With PBEsol, we obtain for LaY2 (P-6m2, No. 187) (-1.2% uniaxial strain along [11-20]) a mean atomic volume of 32.2 Å^3/atom.

With MACE-MPA-0 (machine-learned potential), we obtain for Zn3CSe (Pmmm, No. 47) a mean atomic volume of 17.2 Å^3/atom.

Calculations on ordered Mg0.5Hg0.5O (Pmn21, No. 31) with PBEsol yield a mean atomic volume of 14.3 Å^3/atom.

Measurements on unstrained Cu (Fm-3m) find a volume of 11.49 Å³/atom (180 K, diffraction). With EAM (force field), we obtain for hcp Cu (+1% uniaxial strain along [11-20]) a mean atomic volume of 11.8 Å^3/atom.

With PBEsol, we obtain for AgMn4O8 (R-3m) (+0.8% uniaxial strain along [11-20]) a mean atomic volume of 12.2 Å^3/atom.

With PET-MAD-S 1.6 (machine-learned potential), we obtain for Ga3AlN4 (Cmmm) a mean atomic volume of 9.1 Å^3/atom.

With LDA, we obtain for TiNbO4 (P-4m2, No. 115) a mean atomic volume of 9.7 Å^3/atom.

Calculations on Bi3Sb5 (R3m, No. 160) with PET-OMAD-S (machine-learned potential) yield a mean atomic volume of 31.7 Å^3/atom.

With rVV10, we obtain for GeBi2Sb2Se7 (P3m1) (+1% biaxial strain in the (0001) plane) a mean atomic volume of 28.4 Å^3/atom.

With PBEsol, we obtain for In4Al2P3Sb3 (Cm, No. 8) (+1.5% biaxial strain in the (001) plane) a mean atomic volume of 28.4 Å^3/atom.

Calculations on Ru5Ni (P-3m1, No. 164) with WC yield a mean atomic volume of 13.1 Å^3/atom.

Calculations on ordered Si0.5Ge0.25Sn0.25 (P3m1, No. 156) (+1.2% biaxial strain in the (10-10) plane) with GFN1-xTB (tight binding) yield a mean atomic volume of 25.5 Å^3/atom.